formula & space group & case & functional & remark & result & experimental value \\
\hline
MgHoSn & I4/mmm & - & HSE & - & DOS near E$_{F}$ (about ±0.2 eV) 0.289 states/eV per atom; spin polarisation near the Fermi level 4.15 %; maximum atom-resolved spin moment 4.077 μB & ordered moment = 9.86 μB (for Ho, 2 K, neutron powder diffraction) \\
monoclinic WSi$_{3}$C$_{4}$ & Cm & (010) facet, 7.7 Å film & GGA-PBEsol & - & DOS near E$_{F}$ (about ±0.2 eV) 0.287 states/eV per atom & - \\
tetragonal Pd$_{8}$Cu & I4/mmm & (110) facet, 5.8 Å film & HSE & - & DOS near E$_{F}$ (about ±0.2 eV) 0.597 states/eV per atom & - \\
hexagonal NiSn & P6/mmm & (10$\bar{1}$1) facet, 5.2 Å film & HSE & - & DOS near E$_{F}$ (about ±0.2 eV) 0.387 states/eV per atom & - \\
tetragonal CaPtCuGa$_{2}$ & I$\bar{4}$m2 & (100) facet, 8.2 Å film & r2SCAN+SOC & - & DOS near E$_{F}$ (about ±0.2 eV) 0.388 states/eV per atom & - \\
tetragonal Sc$_{4}$SiSe$_{3}$ & I4/mmm & (100) facet, 13.5 Å film & GGA-PBEsol & - & DOS near E$_{F}$ (about ±0.2 eV) 0.440 states/eV per atom & - \\
Fe3Al2 & Fdd2 & (100) surface, 6.4 Å film & HSE & doubtful: the cells may differ in a second way, such as a distortion that only some of them made, so their differences needn't come from the stated change & DOS near E$_{F}$ (about ±0.2 eV) 0.278 states/eV per atom; spin polarisation near the Fermi level -11.01 %; maximum atom-resolved spin moment 3.141 μB & - \\
monoclinic Ca$_{8}$Mg$_{2}$Rh & C2/m & (001) facet, 13.4 Å film & DFT-LDA & - & DOS near E$_{F}$ (about ±0.2 eV) 0.887 states/eV per atom & - \\
rhombohedral CaCu$_{2}$Si & R$\bar{3}$m & - & DFT-LDA & - & DOS near E$_{F}$ (about ±0.2 eV) 0.337 states/eV per atom; mean Fermi velocity ⟨v$_{F}$⟩ 6.885 10⁵ m/s; Hill shear modulus 44.96 GPa; E$_{Hill}$ 113.5 GPa; C$_{11}$ 216.3 GPa; C$_{12}$ 60.75 GPa & - \\
RuB & - & (11-20) film, about 7 Å thick, with Fe for the outermost Ru & HSE & - & DOS near E$_{F}$ (about ±0.2 eV) 0.109 states/eV per atom; spin polarisation near the Fermi level -1.83 %; maximum atom-resolved spin moment 2.256 μB & - \\
Ag2In & Pnma & (010) surface, 6.3 Å film & HISS & doubtful & DOS near E$_{F}$ (about ±0.2 eV) 0.275 states/eV per atom & - \\
rhombohedral Sc$_{2}$AsTe & R$\bar{3}$m & (11$\bar{2}$0) facet, 13.8 Å film & GGA-PBEsol & - & DOS near E$_{F}$ (about ±0.2 eV) 0.517 states/eV per atom & - \\
hexagonal Ta$_{2}$Co$_{3}$Si & P6$_{3}$/mmc & (10$\bar{1}$0) facet, 4.2 Å film & r²SCAN & - & DOS near E$_{F}$ (about ±0.2 eV) 1.175 states/eV per atom & - \\
tetragonal Ti$_{3}$RuPd$_{4}$ & P4/mmm & (110) facet, 11.2 Å film & BEEF-vdW & - & DOS near E$_{F}$ (about ±0.2 eV) 0.753 states/eV per atom & - \\
hexagonal Zr$_{2}$MoB$_{6}$ & P6/mmm & (10$\bar{1}$0) facet, 13.9 Å film & HSE & - & DOS near E$_{F}$ (about ±0.2 eV) 0.220 states/eV per atom & - \\
trigonal Ta$_{2}$W & P$\bar{3}$m1 & (10$\bar{1}$1) facet, 9.2 Å film & r2SCAN+SOC & - & DOS near E$_{F}$ (about ±0.2 eV) 0.983 states/eV per atom & - \\
orthorhombic CoPd$_{5}$ & Cmmm & (100) facet, 3.8 Å film & HSE03 & - & DOS near E$_{F}$ (about ±0.2 eV) 0.483 states/eV per atom; spin polarisation near the Fermi level -40.62 %; maximum atom-resolved spin moment 2.571 μB & - \\
V4Pd & Fmmm & (010) surface, 6.4 Å film & GGA-PBEsol & - & DOS near E$_{F}$ (about ±0.2 eV) 1.115 states/eV per atom & - \\
tetragonal YbAu$_{2}$ & I4/mmm & (110) facet, 5.2 Å film & r²SCAN & doubtful & DOS near E$_{F}$ (about ±0.2 eV) 3.123 states/eV per atom & - \\
orthorhombic BaSr$_{2}$Zn$_{4}$ & Immm & (100) facet, 11.0 Å film & r2SCAN+SOC & - & DOS near E$_{F}$ (about ±0.2 eV) 0.903 states/eV per atom & - \\
LaCoNiAs2 & I-4m2 & - & GGA-PBEsol & - & DOS near E$_{F}$ (about ±0.2 eV) 0.909 states/eV per atom; spin polarisation near the Fermi level -42.38 %; Hill shear modulus 43.33 GPa; E$_{Hill}$ 115.2 GPa; C$_{11}$ 217.7 GPa; C$_{12}$ 64.11 GPa & - \\
cubic IrRhZnAl & F$\bar{4}$3m & (110) facet, 8.4 Å film & HSE & doubtful & DOS near E$_{F}$ (about ±0.2 eV) 0.363 states/eV per atom & - \\
tetragonal Pt$_{5}$Ag & P4/mmm & (110) facet, 5.9 Å film & r²SCAN & - & DOS near E$_{F}$ (about ±0.2 eV) 1.368 states/eV per atom & - \\
Sc2Hf3N4 & P-3m1 & (10-11) surface, 10.8 Å film & HSE12s & - & DOS near E$_{F}$ (about ±0.2 eV) 0.261 states/eV per atom & - \\